Compound  Space group  Method  Formation energy per atom [eV/atom]  lab value
Ga1 Tb3 Te2  Immm, orthorhombic  r2SCAN  -1.34  -
B2 Fe1 V2  P4/mbm, tetragonal  r2SCAN  -0.69  -
Cd1 Hg1 O2  C2/m, monoclinic  r2SCAN  -0.85  -
Ca2 Se3 Zn1  Cc, monoclinic  r2SCAN+rVV10  -1.70  -
NbMoGaC  P63mc  r2SCAN  -0.37  -
Ga2 Mg2 Se3 Te2  P3̄m1, trigonal  rev-vdW-DF2  -0.79  -
Os1 Sc2 Sn1  P4/mmm, tetragonal  r2SCAN  -0.59  -
calcite LuBO3  R-3c  r2SCAN  -3.32  -
BaMg2S3  Immm  HSE06  -1.81  -
La3 O6 Y1  R3̄, rhombohedral  r2SCAN  -3.73  -
Rh5 W1  Cmcm, orthorhombic  r2SCAN  -0.18  -
K1 Pt2 Se3  R3̄m, rhombohedral  r2SCAN+rVV10  -0.72  -
tricalcium aluminate  R3̄, rhombohedral  PBE0  -3.06  Ca3Al2O6 (Pa-3): formation enthalpy = -3587.8 kJ/mol (298.15 K)
shirokshinite (KNaMg₂Si₄O₁₀F₂)  -  r2SCAN  -3.08  -
Au  Im-3m  r2SCAN  0.02  -
zincospiroffite (Zn₂Te₃O₈)  -  r2SCANh  -1.27  formation enthalpy = -1722 kJ/mol (powder, 298.15 K, acid-solution calorimetry in 5 N HCl)